First-principles data

HSE06 run on AuGeTe4 [C2/m], (010) biaxial strain, ε = -2.4% finished: volume = 26.3 Å³/atom
MS1 run on RuIn2 [Fddd] finished: volume = 18.1 Å³/atom
r²SCAN run on MnP-type NiSi [Pnma], +2% [100] uniaxial strain finished: volume = 12.0 Å³/atom; vs expt.: unstrained NiSi (Pnma): volume 12.09 Å³/atom (diffraction)
optB88-vdW run on Au2RuY3 [P4/mmm] finished: volume = 21.9 Å³/atom
r²SCAN+D4 run on cristobalite-type PNO [I212121] finished: volume = 12.2 Å³/atom
PET-OMAD-S (machine-learned potential) run on SrGe2Br5Cl [Cm] finished: volume = 32.3 Å³/atom
MS-B86bl run on Bi3GaHf2 [P-4m2] finished: volume = 23.8 Å³/atom
HISS run on SrFeCoSi2 [I-4m2], +2.25% biaxial strain in the (001) plane finished: volume = 17.2 Å³/atom
TM run on InCuY [P-62m] finished: volume = 20.4 Å³/atom
HSE06 run on MnB2 [Cmmm] (remark: not the ground state; doubtful: it relaxed to a cell whose proportions differ from the given one's by over 8%) finished: volume = 9.0 Å³/atom; vs expt.: MnB2 (P6/mmm): volume 7.93 Å³/atom (diffraction)
PET-OMAD-S+D3(BJ) (machine-learned potential) run on ZrSSe [P21/m], (100) biaxial strain, ε = -0.75% finished: volume = 21.4 Å³/atom
LDA run on AuNiRh4 [P4/mmm] finished: volume = 13.3 Å³/atom